trigonal HfSeTe in P3m1, no. 156, 2D sheet, 1 layer by LDA => work function φ 4.99 eV
rhombohedral CoNi (10-10) surface in R-3m, no. 166, 5.6 Å film by PBEsol => work function φ 4.81 eV
tetragonal WGeSi (110) surface in I4mm, no. 107, 9.3 Å film by PBE => work function φ 4.37 eV
hexagonal HfSiC2 (11-20) surface in P6_3mc, no. 186, 5.0 Å film by PBEsol => work function φ 3.74 eV
Sb2Se2Te, neutral Sb vacancy (next to 6 Se) in a sheet, under -1.5% of biaxial strain in its plane, 35-atom cell by r2SCAN (remark: doubtful) => work function φ 5.68 eV
TaVH in Cm, (010) surface, 4.8 Å film by WC => work function φ 3.20 eV
Lu2Pd2In, (100) thin film, about 8 Å thick (on the ordered crystal's own axes) by LDA => work function φ 3.64 eV
orthorhombic MgPb (100) surface in Pmma, no. 51, 16.0 Å film by PBEsol (remark: doubtful: the cells may differ in a second way, such as a distortion that only some of them made, so their differences needn't come from the stated change) => work function φ 3.82 eV
rhombohedral YCl in R-3m, no. 166, 2D sheet, 1 layer by PBE+D3(BJ) => work function φ 4.77 eV
B20 PtAl (110) surface, 6.9 Å film by PBEsol => work function φ 4.62 eV
orthorhombic PdAuSn8 (010) surface in C222, no. 21, 17.3 Å film by PBEsol => work function φ 4.06 eV
tetragonal LaRuSi3 (100) surface in I4mm, no. 107, 8.5 Å film by r2SCAN => work function φ 3.97 eV
monoclinic ordered Ta0.5Nb0.5C (100) surface in C2/m, no. 12, 4.4 Å film by RPBE => work function φ 2.96 eV
ordered Hf0.5Ti0.5Si, (010) thin film, about 10 Å thick (on the ordered crystal's own axes), with Nb for the outermost Hf by RPBE => work function φ 3.76 eV
trigonal VAlBi (0001) surface in P3_112, no. 151, 7.2 Å film by PBE => work function φ 4.06 eV
moncheite (PtTe2), (11-20) facet, 4.1 Å film by PBE => work function φ 4.22 eV; vs lab value: PtTe2 (1T, P-3m1): work function = 4.65 eV (single crystal, (001) face, ultraviolet photoelectron spectroscopy)
orthorhombic ZrPtSi2 (100) surface in Pmn2_1, no. 31, 8.1 Å film by r2SCAN => work function φ 4.15 eV
orthorhombic PtNiGe2 (100) surface in Pmn2_1, no. 31, 3.6 Å film by rev-vdW-DF2 => work function φ 5.05 eV
orthorhombic ordered W0.5Mo0.5 (100) surface in Cmmm, no. 65, 6.3 Å film by PBEsol => work function φ 4.11 eV
Co3Cu2 in Immm, (001) surface, 19.0 Å film by r2SCAN => work function φ 4.50 eV
PdNiGe2 in Pmc21, (010) surface, 12.0 Å film by BLYP => work function φ 4.03 eV
Y2C2IBr, Se substituting for Br in a sheet, 1 in 4 by r2SCAN (remark: doubtful) => work function φ 4.14 eV
Pd, (001) thin film, about 10 Å thick, with Co for the outermost Pd by PBE => work function φ 4.32 eV
tetragonal MgSc2Ga2 (100) surface in P4/mbm, no. 127, 7.2 Å film by PBEsol => work function φ 3.71 eV